Within PET-OMAD-S (machine-learned potential), SiGe in P3̄m1 (under biaxial strain of +3% in the (0001) plane) (remark: without LO-TO splitting) is found to have a top zone-centre optical mode of 444 cm⁻¹. As measured, Si0.5Ge0.5 (diamond-type random alloy, Fd-3m) has a highest zone-centre phonon of 490 cm⁻¹ (film, 300 K, Raman scattering).
HfTiN₂O in Cm was studied in r2SCAN meta-GGA (remark: doubtful: it includes the strain energy of another functional's geometry), where its E_form equals -2.29 eV per atom.
hcp La was studied in DFT (PBE), where its cell volume per atom equals 37.9 A^3/atom. As measured, La (Fm-3m) has a volume of 37.03 Å³/atom (diffraction).
Within optB88-vdW, TaNbW2S4Se4 in P-6m2 (-1.6% biaxial strain in the (0001) plane) (remark: doubtful: it includes the strain energy of another functional's geometry) is found to have a strain-induced change in total energy of 22.71 meV per atom.